First-principles data

## Mo3Pt2Cu3 (R32)
MACE-MPA-0 (machine-learned potential) results
lowest optical phonon at the zone centre (negative if imaginary): 69.22 cm⁻¹

## cubic Pd5La (F-43m, no. 216)
r2SCAN meta-GGA results
Poisson's ratio (Hill average): 0.381
longitudinal speed of sound in a polycrystal: 4.175 km/s
transverse speed of sound in a polycrystal: 1.832 km/s
elastic Debye temperature: 234.9 K

## tetragonal Pt2FeTa (I4/mmm, no. 139), parallel spin configuration
r2SCAN meta-GGA results
remark: doubtful: the average over energy may be far from the value at the Fermi level itself, and can even change the other way
density of states within about 0.4 eV of the Fermi level: 0.475 states/eV per atom

## bcc Rh
DFT-LDA results
remark: doubtful
density of states within about 0.2 eV of the Fermi level: 2.189 states/eV per atom
largest spin moment on one atom: 0.321 μB

## Ru2Co3Si10 (R-3m)
r2SCAN meta-GGA results
volume: 13 Å³/atom

## ZrSiC2 (Pmm2)
r2SCAN meta-GGA results
theoretical band gap: 0.0 eV

## SmMn2Ge2 (I4/mmm)
DFT (PBEsol) results
density of states within about 0.2 eV of the Fermi level: 2.196 states/eV per atom
spin polarisation near the Fermi level: 61.35 %
largest spin moment on one atom: 5.439 μB

## cubic ordered Al0.75Ga0.25 (Pm-3m, no. 221)
r2SCAN meta-GGA results
mean Fermi velocity: 13.34 10⁵ m/s
shear modulus (Hill average): 25.99 GPa
Young's modulus (Hill average): 70.59 GPa
elastic constant C11: 115.4 GPa
elastic constant C12: 66.46 GPa
elastic constant C44: 27.07 GPa

## monoclinic Au5Mn (C2/m, no. 12)
DFT (PBEsol) results
volume: 17 Å³/atom

## trigonal TaSiC2 (P3m1, no. 156)
PET-MAD-S 1.6 (machine-learned potential) results
shear modulus (Hill average): 96.99 GPa
Young's modulus (Hill average): 251.7 GPa
elastic constant C11: 352.2 GPa
elastic constant C12: 90.15 GPa
elastic constant C13: 159.6 GPa
elastic constant C33: 348.0 GPa

## trigonal VW2S4Se2 (P3m1, no. 156), ferromagnetic order
SCAN+rVV10 results
theoretical band gap: 0.2 eV

## Hf3Zr2TiAu6 (Cmm2)
PET-MAD-S 1.6 (machine-learned potential) results
bulk modulus: 126 GPa

## InBiS2 (P2/c)
HSE06 hybrid DFT results
theoretical band gap: 0.0 eV

## rhombohedral RuAg2Br6 (R-3, no. 148)
optPBE-vdW results
largest spin moment on one atom: 1.108 μB

## monoclinic MnBaAs2O8 (C2/m, no. 12)
HSE06 hybrid DFT results
volume: 14 Å³/atom

## hexagonal AlAuLa (P-6m2, no. 187)
optB88-vdW results
theoretical band gap: 0.0 eV

## rhombohedral Pb2KLiCl6 (R3, no. 146), keeping the LiAgPb2Cl6 lattice
DFT (PBEsol) results
mean distance to the nearest neighbour: 2.594 Å
mean distance from the K site to its 6 nearest neighbours: 2.933 Å

## LaFCl2 (R3m), at 8 GPa
rev-vdW-DF2 results
remark: doubtful: two programs disagree under rev-vdW-DF2
mean electron mass: 0.91 m_e

## trigonal Ge2Sn4Se5Te (P3m1, no. 156)
PET-OMAD-S (machine-learned potential) results
lowest optical phonon at the zone centre (negative if imaginary): 23.81 cm⁻¹

## trigonal MoWVSe6 (P3m1, no. 156)
rVV10 results
shear modulus (Hill average): 28.75 GPa
Young's modulus (Hill average): 71.88 GPa
elastic constant C11: 155.9 GPa
elastic constant C12: 41.83 GPa
elastic constant C13: 16.22 GPa
elastic constant C33: 48.41 GPa

## orthorhombic SeO2 (P212121, no. 19)
r²SCAN+D3(BJ) results
theoretical band gap: 3.8 eV

## beta-InSe, pressure: 1 GPa
rev-vdW-DF2 results
theoretical smallest direct gap: 0.267 eV
expt.: InSe (P63/mmc) at ambient pressure: band gap = 1.28 eV

## Sr2Os4GeP3 (Amm2)
r2SCAN meta-GGA results
energy of formation: -0.6 eV/atom

## Au7Co (Fm-3m)
HSE03 results
remark: not the ground state
volume: 17 Å³/atom